Compound & Space group & experiment & Method & Volume [Å³/atom] \\
\hline
monoclinic AgVP$_2$S$_6$ & P2/c, monoclinic & volume 20.47 Å³/atom (diffraction) & r2SCAN+rVV10 & 20 \\